{"formula": "Na2Zn2Si2O7", "sg": "Ama2", "xc": "DFT (r2SCAN)", "G-modulus [GPa]": 41, "modulus of elasticity in tension [GPa]": 103}
{"formula": "antiperovskite Fe3NiN", "xc": "DFT (r2SCAN)", "maximum atomic magnetic moment μ_max [Bohr magnetons]": 2.57, "volume magnetization μ_0M [T]": 1.94, "absolute spin polarisation at the Fermi level [%]": 72, "lowest energy among non-FM spin configurations, referenced to FM [meV per magnetic atom]": 102, "observed": "saturation moment per atom = 1.43 μB (powder)"}
{"formula": "ZnMn3O7", "sg": "R-3", "xc": "PBEsol+DMFT at 600 K", "proportion of states on the magnetic ions at the poorer edge of the DMFT band gap, defined as 0 if the gap is absent or set by a broad band [%]": 44, "site-averaged persistent magnetic moment μ_Mn in DMFT [Bohr magnetons]": 2.93}
{"formula": "Ru3Al2Si", "sg": "Cmmm", "case": "(010) surface", "xc": "DFT (r2SCAN)", "E_vac − E_F [eV]": 4.74}
{"formula": "SrNi2Ge2", "sg": "I4/mmm", "xc": "DFT (r2SCAN)", "mean atomic volume [Å³/atom]": 17.8}
{"formula": "As2TeSe2", "sg": "P21/c", "xc": "DFT (r2SCAN)", "computed energy band gap [eV]": 1.49, "observed": "As2TeSe2 (amorphous): optical gap = 1.0 eV (298 K, photon energy where absorption coefficient is about 8 cm-1, optical transmission)"}
{"formula": "K3FeO4", "sg": "Pnma", "xc": "r2SCAN+U", "mean atomic volume [Å³/atom]": 16.8, "observed": "volume = 17.15 Å³/atom (diffraction)"}
{"formula": "pseudobrookite Fe2TiO5", "xc": "r2SCAN+U", "mean atomic volume [Å³/atom]": 11.5, "observed": "volume = 11.32 Å³/atom (diffraction)"}
{"formula": "ZrGe2O6", "sg": "P-31m", "case": "element: O", "xc": "r2SCAN, with a core hole", "site-averaged oxygen 1s XPS binding energy calculated with a core hole [eV]": 528.34, "range of O 1s core-level binding energies across sites [eV]": 0.00}
{"formula": "CuMnVO4", "sg": "Cmcm", "xc": "r2SCAN+U", "formation energy per atom [eV/atom]": -1.94}
{"formula": "CaFe2O4-type SrIn2O4", "xc": "G0W0 from r2SCAN", "minimum over k of E_c(k) − E_v(k) in r2SCAN-based G0W0 [eV]": 3.92, "smallest vertical gap minus band gap by single-shot GW on r2SCAN orbitals [eV]": 0.05, "observed": "band gap = 3.6 eV (tunnel structure)"}
{"formula": "Ca3TeO6", "sg": "R-3", "xc": "DFT (r2SCAN)", "mean atomic volume [Å³/atom]": 14.1}
{"formula": "CaMgAsF", "sg": "P4/nmm", "xc": "DFT (r2SCAN)", "theoretical density [g/cm3]": 3.49, "energy relative to competing phases [meV per atom]": 84, "crystal binding energy relative to isolated atoms [eV/atom]": 4.10}
{"formula": "MgBe2Se3", "sg": "Fdd2", "case": "start: HSE06", "xc": "GW (G0W0 from HSE06)", "computed energy band gap [eV]": 4.55}
{"formula": "LiMnVO4", "sg": "Cmcm", "xc": "r2SCAN+U", "maximum atomic magnetic moment μ_max [Bohr magnetons]": 4.19, "volume magnetization μ_0M [T]": 0.00, "lowest energy among non-FM spin configurations, referenced to FM [meV per magnetic atom]": -10}
{"formula": "InAsO3", "sg": "Pnma", "case": "(001) surface", "xc": "DFT (r2SCAN)", "IP [eV]": 6.30}